Computed values

According to r2SCAN, a substitutional Pd impurity at the In site (Pd_In) in corundum-type In₂S₃ (6.25% Pd-doped) has a net spin moment of the cell of 0.992 μB and a largest spin moment on one atom of 0.464 μB.

At the r2SCAN+rVV10 level, a neutral Mn vacancy (V_Mn) in Co2 Mn1 Sn1 in P4/mmm (pure-element reservoirs, 32-atom supercell) (remark: doubtful: it includes the strain energy of another functional's geometry) shows a defect formation energy of 3.33 eV.

According to r2SCAN, the (11-20) surface of MgHg2Zn2Te5 in R3m (6.7 Å film) has a surface energy of 0.25 J/m2.

According to PET-OMAD-S (machine-learned potential), a substitutional Cd impurity at the Au site (Cd_Au) in AuCu I (substituted fraction x = 1/16) has a substitution energy of 0.07 eV.

According to LDA, F1 La1 S1(11-20) surface in P-6m2 (4.1 Å slab) has an ionization energy of 6.97 eV.

According to DD-PBE0, a substitutional Bi impurity at the S site (Bi_S) (next to 1 Li) in Li2 S4 Th1 Tl2 in C2/m (substituted fraction x = 1/16) (remark: doubtful: the run may have ended in a false, metastable or unconverged electronic or spin state) has a computed widest gap near the Fermi level of 1.121 eV, a computed gap between filled and empty levels of 0.000 eV, a net spin moment of the cell of 0.500 μB and a largest spin moment on one atom of 0.191 μB.

At the HSE06 level, Bi1 Co1 O3(100) surface in Pnma (10.9 Å slab) shows a computed band gap of 1.83 eV. In experiments on bulk Bi1 Co1 O3 (tetragonal perovskite, P4mm), the band gap is 1.7 eV (powder, soft X-ray emission and absorption).

According to HSE06, Cl3 Co1 in R-3 (remark: doubtful: it includes the strain energy of another functional's geometry) has an energy of formation of -0.82 eV/atom.

According to PET-OMat-S (machine-learned potential), Ni3AgSn3 in Cm has a volume of 17.6 Å³/atom.

According to r2SCAN, a substitutional Mn impurity at the Fe site (Mn_Fe) in Fe1 La1 O6 Sn1 Sr1 in Pc (substituted fraction x = 1/4) (remark: not the ground state) has a computed widest gap near the Fermi level of 0.612 eV and a computed gap between filled and empty levels of 0.590 eV.

According to r2SCAN+SOC, Cl3 Cs2 I3 Zr1 in Fmm2 has a computed widest gap near the Fermi level of 2.162 eV and a computed gap between filled and empty levels of 2.162 eV.

At the PBEsol level, B6 La2 Y1 in R-3m shows an energy of formation of -0.34 eV/atom.

According to vdW-DF-C09, La1 Mg3(0001) surface in P6₃/mmc (5.2 Å slab) has a density of states within about 0.2 eV of the Fermi level of 1.210 states/eV per atom.

At the HSE06 level, B2 Ta1(100) surface in I4₁/amd (7.9 Å slab) shows a work function of 5.07 eV. In the lab, B2 Ta1 (P6/mmm) shows a work function of 4.09 eV (298 K).

At the r2SCAN level, a substitutional Fe impurity at the Mn site (Fe_Mn) in A-site-ordered perovskite EuCu₃Mn₄O₁₂ (substituted fraction x = 1/8) (remark: not the ground state) shows a density of states within about 0.4 eV of the Fermi level of 0.363 states/eV per atom, a spin polarisation near the Fermi level of 67.39 %, a net spin moment of the cell of 44.96 μB and a largest spin moment on one atom of 6.041 μB.

According to r2SCAN, Cs2 Pd1 Se2 in Pbam has an elastic Debye temperature of 150.4 K.

At the HSE12s level, Bi substituting for Sb in Rb3Na2AuSb2 in R-3m (1 in 8) shows a computed widest gap near the Fermi level of 1.212 eV and a computed gap between filled and empty levels of 1.212 eV.

At the HSE06 level, the (100) surface of Fe2Pt3 in Fdd2 (9.2 Å film) shows a density of states within about 0.2 eV of the Fermi level of 0.304 states/eV per atom, a spin polarisation near the Fermi level of -15.39 % and a largest spin moment on one atom of 3.639 μB.

At the TPSS level, Hf1 O6 Pb1 Sr2(010) surface in P2₁/c (11.8 Å slab) shows an ionization energy of 6.01 eV.

At the EAM (force field) level, Ag1 Co1 Zr4 in P4/mcc shows a lowest optical phonon at the zone centre (negative if imaginary) of 71.36 cm⁻¹.

According to HSE06, Ba6Zn2HgIn3 in Immm has an energy of formation of -0.37 eV/atom.

At the r2SCAN level, the (11-20) surface of KCrOsO6 in P312 (10.2 Å film) (remark: not the ground state) shows a largest spin moment on one atom of 1.966 μB.

According to r2SCAN, a neutral Mg vacancy (V_Mg) (site 1 of 2) in Ga1 Mg2 O6 Pt1 in R3 (cell size N_atoms = 40) has a mean outward shift of the defect site's first shell of neighbours of 0.090 Å and a largest shift of a host atom of 0.136 Å.

At the r2SCAN level, a substitutional Zn impurity at the Cd site (Zn_Cd) (site 2 of 7) in Cd7 Mg1 S4 Se4 in P1 (substituted fraction x = 1/14) shows a lattice constant a of 4.213 Å, a lattice constant b of 8.041 Å, a lattice constant c of 13.09 Å, a mean distance from the doped site to its 4 nearest neighbours of 2.407 Å and a change in volume per atom of -1.551 %.

At the r2SCAN+SOC level, N substituting for C (site 3 of 4) in Ta5V2C7 in R-3m (14.3% N) shows a density of states within about 0.4 eV of the Fermi level of 0.416 states/eV per atom.

According to r2SCAN+rVV10, a neutral Fe antisite on the Ga site (Fe_Ga) in Cr2 Fe1 Ga1 N1 in P4/mmm (cell size N_atoms = 30) (remark: doubtful: the cells may differ in a second way, such as a distortion that only some of them made, so their differences needn't come from the stated change) has a density of states within about 0.4 eV of the Fermi level of 0.638 states/eV per atom and a spin polarisation near the Fermi level of -8.61 %.

At the LAK level, a substitutional Ag impurity at the Ni site (Ag_Ni) in Al9 Ba1 Ni2 in P6/mmm (substituted fraction x = 1/4) shows a density of states within about 0.4 eV of the Fermi level of 0.348 states/eV per atom.

According to PBEsol, Mg4Pt2GaGe in P-6m2 has a bulk modulus of 97 GPa.

At the HSE06 level, a substitutional Si impurity at the Ga site (Si_Ga) (site 3 of 3) in B2 Ga3 P5 in R3m (substituted fraction x = 1/9) shows a computed widest gap near the Fermi level of 0.973 eV and a computed gap between filled and empty levels of 0.000 eV.

At the r2SCAN level, PdPt3In4 in Im-3m shows a volume of 17.6 Å³/atom.

According to PBEsol, Al1 Ir2 Mg1 in P4/mmm has a lattice constant a of 4.281 Å, a lattice constant c of 3.026 Å, a density of 13.05 g/cm³, a mean distance to the nearest neighbour of 2.621 Å and a mean distance from Mg to its 8 nearest neighbours of 2.621 Å.

According to HSE06, Ba1 S8 Ti4 in R-3m has a density of states within about 0.4 eV of the Fermi level of 0.396 states/eV per atom.